Computed values

crystal  symmetry  system  theory  result  experimental value
YPd4Cu6Au2  Cm  (10-1) surface  r²SCAN  specific surface energy 1.46 J/m^2  -
CaSi2O5  P-1  -  HSE  theoretical Eg^dir 7.18 eV  -
NaSrHO  P4/nmm  -  r²SCAN  atomic volume 15.9 Å3/atom  -
VCrP  P-62m  -  GGA-PBEsol  enthalpy of formation -0.76 eV per atom  -
ScHfFe4  P63mc  -  r²SCAN  crystal density 8.50 g/cc; E_hull (compound itself excluded from the hull) 18 meV/atom; cohesive energy 5.05 eV per atom; electronic DOS g(EF) 0.32 per eV per atom  -
Mg2Mo3O8  P63mc  -  r2SCAN+rVV10  atomic volume 10.8 Å3/atom  volume = 10.93 Å³/atom (293 K, diffraction)
ScVRu2  Fm-3m  (110) surface  r²SCAN  specific surface energy 2.41 J/m^2  -
Ca2Pd5O12  P-1  interstitial helium atom  r²SCAN  Δμ_tot of the cell upon incorporation of a single He atom 0.00 Bohr magnetons  -
RbSnBr3  Pnma  -  HSE  theoretical band gap Eg 1.66 eV  -
ScTi3Sn7SbO16  P2/m  -  r²SCAN  shear modulus of elasticity 20 GPa; Young's modulus E 54 GPa  -
cubic perovskite SrFeO3  -  neutral oxygen vacancy, O-rich  r2SCAN+U  E_form 0.79 eV  -
MnAlGe  P4mm  -  r²SCAN  net magnetization 0.77 Bohr magnetons per atom  MnAlGe (Cu2Sb type, P4/nmm): saturation moment per atom = 0.567 μB